crystal	symmetry	system	functional	remark	result	measured
tetragonal TaV2Ge2	#127	-1% uniaxial strain along [100]	PBEsol	-	volume 14.5 Å³ per atom	-
AgHoO2	R-3m	-	r2SCAN	not the ground state	theoretical band gap 1.13 eV	-
CuZn5Ga4	R-3m	-	r2SCAN	-	energy of formation 0.07 eV per atom	-
tetragonal Hf2Si3C5	#119	-	rMS-RPBEl	-	density of states within about 0.2 eV of the Fermi level 0.072 states/eV per atom	-
monoclinic K7Au5Sb4O16	#3	-	r2SCANh	-	theoretical smallest direct gap 2.339 eV	-
trigonal NaAlW2O8	#164	on the lattice of InAlW2O8	r2SCAN	-	median energy of the optical transitions 8.682 eV	-
triclinic Rb2Hg3Ti2S8	#2	on the lattice of Rb2Hg3Sn2S8	HSE06	-	theoretical smallest direct gap 2.986 eV	-
triclinic Sb4As2SeS2	#2	P-1 order	MS-B86bl	doubtful: it includes the strain energy of another functional's geometry	energy of formation -0.01 eV per atom	-
tetragonal HfZrPt12In2	#139	+4.5% biaxial strain in the (110) plane, other dimensions held	r2SCAN	-	density of states within about 0.4 eV of the Fermi level 0.519 states/eV per atom; energy relative to the unstrained cell 86.39 meV/atom; mean in-plane stress, positive in tension 16.70 GPa	-
monoclinic Bi2S3	#14	-	r2SCAN+D3(BJ)	-	theoretical band gap 0.86 eV	Bi2S3 (phase not stated): band gap 1.3 eV (direct, approximate)
CO2	Fm-3m	at 4 GPa	r2SCAN	-	density of states within about 0.2 eV of the Fermi level 0.597 states/eV per atom; mean Fermi velocity 4.178 10⁵ m/s	-
tetragonal Cr2C	#140	-	PBEsol+DMFT	-	largest lasting moment of a d shell in the paramagnet 0.180 μB; largest instantaneous moment of a d shell 1.882 μB; mass enhancement of the quasiparticles 1.240	-
monoclinic CuInSeS	#9	-	HISS	-	theoretical band gap 1.47 eV	CuInSeS (alloy, I-42d): band gap 1.2 eV
inverse Heusler Fe2CoGe	-	-	SevenNet-0 (machine-learned potential)	without LO-TO splitting	top optical phonon 183 cm⁻¹	-
CrTi3C2N2	P-6m2	-	MACE-MPA-0 (machine-learned potential)	-	bulk modulus 275 GPa	-
monoclinic MgHg2Zn3Te6	#8	-	PET-OMAD-S (machine-learned potential)	-	volume 31.0 Å³ per atom	-